First-principles data

compound, symmetry, system, method, remark, result, expt.
Co2RuSi6, Immm, -, RPBE, doubtful: it includes the strain energy of another functional's geometry, formation energy from the elements -0.33 eV atom⁻¹, -
GeS, R3m, -0.75% biaxial strain in the (0001) plane, DFT (r2SCAN), doubtful: it relaxed to a cell whose proportions differ from the given one's by over 8%, average volume per atom 21.4 Å³ per atom, unstrained GeS (Pnma): volume 20.48 Å³/atom (diffraction)
CdZnTe2, P3m1, [11-20] axis strained uniaxially by -1.5%, PBE0@PBE, -, computed bandgap energy 2.23 eV, -
AlAsS4, Cmmm, in the AlVS4 lattice, DFT-PBE, -, density of states within about 0.2 eV of the Fermi energy 0.504 states/eV per atom, -
Ga2AlPAs2, P3m1, -, MACE-MPA-0 (machine-learned potential), -, shear modulus (VRH average) 37.56 GPa; Hill-averaged Young's modulus 96.69 GPa; elastic stiffness constant C11 134.0 GPa; elastic stiffness constant C12 52.75 GPa; elastic stiffness constant C13 41.29 GPa; elastic stiffness constant C33 142.2 GPa, -
carborundum, P6_3/mmc, [11-20] axis strained uniaxially by +1%, CHGNet 0.3.0 (machine-learned potential), -, lowest ω_opt(Γ) (< 0 if imaginary) 273.0 cm⁻¹, -
ZnSbS, Pnma, -, LAK, doubtful: it includes the strain energy of another functional's geometry, formation energy from the elements -0.45 eV atom⁻¹, -
1T-SnSe2, P-3m1, +2.4% biaxial strain in the (0001) plane, PBE0, "doubtful: the step to a band edge, which was taken from another method's bands, may not hold here", computed bandgap energy 1.34 eV, "unstrained SnSe2 (trigonal, P-3m1): band gap 0.97 eV"
MgZn3O4, P3m1, biaxially strained by +2.4% in the (11-20) plane, GW (G₀W₀@PBEsol), -, computed Eg (direct) 2.330 eV, "Mg0.25Zn0.75O (alloy, wurtzite, P63mc): band gap 3.8 eV (film, 300 K, optical absorption)"
Nb4AsP3, Cc, "Cc-ordered, unlike-pair fraction 50%", DFT (LDA), -, average volume per atom 15.8 Å³ per atom, -
zinc-blende GaSb, F-43m, +3% uniaxial strain along [111], DFT-PBEsol, -, E_strain 6.987 meV atom⁻¹; stress along the uniaxial loading direction (positive for tension) 2.719 GPa, -
SiGe, Cm, [100] axis strained uniaxially by +1.5%, Tersoff (force field), -, average volume per atom 23.5 Å³ per atom, -
YSbGa4Al2N8, I-4m2, -, DFT-PBE, -, average volume per atom 13.1 Å³ per atom, -
MoAg, R-3m, -, PET-OMat-S (machine-learned potential), -, lowest ω_opt(Γ) (< 0 if imaginary) 89.41 cm⁻¹, -
rock-salt NaBr, Fm-3m, +1.5% biaxial strain in the (111) plane, r2SCAN+D3(BJ), -, E_strain 1.425 meV atom⁻¹; average in-plane stress (σxx + σyy)/2 (tensile > 0) 0.591 GPa, -
iron monoxide, P4_2/mmc, in the CuO lattice, DFT-PBE, -, density of states within about 0.2 eV of the Fermi energy 1.266 states/eV per atom; mean magnitude of the group velocity on the Fermi surface 1.667 10⁵ m/s; electron spin polarization in an energy window around EF -50.92 %; largest atomic spin magnetic moment 2.617 μ_B, "FeO (Fm-3m): ordered moment 4.03 μB (for Fe, for the composition Fe₀.₉₉O, at 8 K, by neutron diffraction, on a powder)"
Pb2AlNbO6, P4/mmm, -, MACE-MPA-0 (machine-learned potential), -, lowest ω_opt(Γ) (< 0 if imaginary) -99.81 cm⁻¹, -
MoCSi, I4mm, biaxially strained by +0.8% in the (001) plane, DFT-PBEsol, -, lowest ω_opt(Γ) (< 0 if imaginary) 139.4 cm⁻¹, -
MgCdZn2O4, P3m1, "+1.5% biaxial strain parallel to (0001), zero out-of-plane strain", DFT-PBEsol, -, average electron effective mass 0.14 m₀, -
MgCu3O4, P-43m, at a pressure of 12 GPa, DFT (LDA), -, density of states within about 0.2 eV of the Fermi energy 0.978 states/eV per atom; largest atomic spin magnetic moment 0.000 μ_B, -
MoSeTe, C2/m, -, DFT (r2SCAN), doubtful: it includes the strain energy of another functional's geometry, ΔE vs. Pm order 8.453 meV atom⁻¹, -
scandium(III) nitride, P6_3mc, in the InN lattice, hybrid DFT (HSE06), -, computed Eg (direct) 4.138 eV, "unstrained ScN (rock-salt, Fm-3m): smallest direct gap 2.1 eV"
scheelite-type thallium(I) pertechnetate, -, -, MS2, -, computed Eg (direct) 2.315 eV, -
Ba4Cr3O10, I4/mmm, -, DFT (r2SCAN), -, net spin moment 0.35 Bohr magnetons per atom, -
CuZn2AlSe4, I-42m, -, DFT (LDA), without LO-TO splitting, maximum zone-center phonon frequency (no LO-TO splitting) 353 cm⁻¹, -
dimanganese antimonide, P4/nmm, NM calculation, DFT-PBEsol, -, a 3.854 Å; c 5.836 Å; crystallographic density Dx 8.877 g/cm³; mean nearest-neighbour distance 2.420 Å, "Mn2Sb (P4/nmm): density 7 g/cm³; Mn2Sb (tetragonal Cu2Sb-type, P4/nmm): a = 4.078, c = 6.557 Å"
W4S3Se4Te, P3m1, -, r2SCAN+D3(BJ), -, average volume per atom 20.1 Å³ per atom, -
B-Nb2O5, C2/c, "+1.6% uniaxial strain along [010], other dimensions held", HSE06+D3(BJ), -, computed bandgap energy 4.02 eV, unstrained Nb2O5 (phase not stated): band gap 3.4 eV (approximate)
Fe3Co2Ni, P4/mmm, -, DFT-PBEsol, -, density of states within about 0.2 eV of the Fermi energy 1.035 states/eV per atom; electron spin polarization in an energy window around EF -72.72 %; largest atomic spin magnetic moment 2.722 μ_B, -
PdPtS2, P-3m1, -, MACE-MPA-0 (machine-learned potential), -, average volume per atom 16.9 Å³ per atom, -
HfZr4C2N3, R-3m, "+3.6% uniaxial strain along [0001], other dimensions held", PET-OMat-S (machine-learned potential), -, E_strain 19.62 meV atom⁻¹; stress along the uniaxial loading direction (positive for tension) 13.72 GPa, -
TaNbP2, Imm2, -3% biaxial strain in the (010) plane, DFT-PBEsol, -, a 3.208 Å; unit cell dimension b 3.412 Å; c 10.96 Å; crystallographic density Dx 9.300 g/cm³; mean nearest-neighbour distance 2.485 Å; minimum first-shell distance around P 2.466 Å, -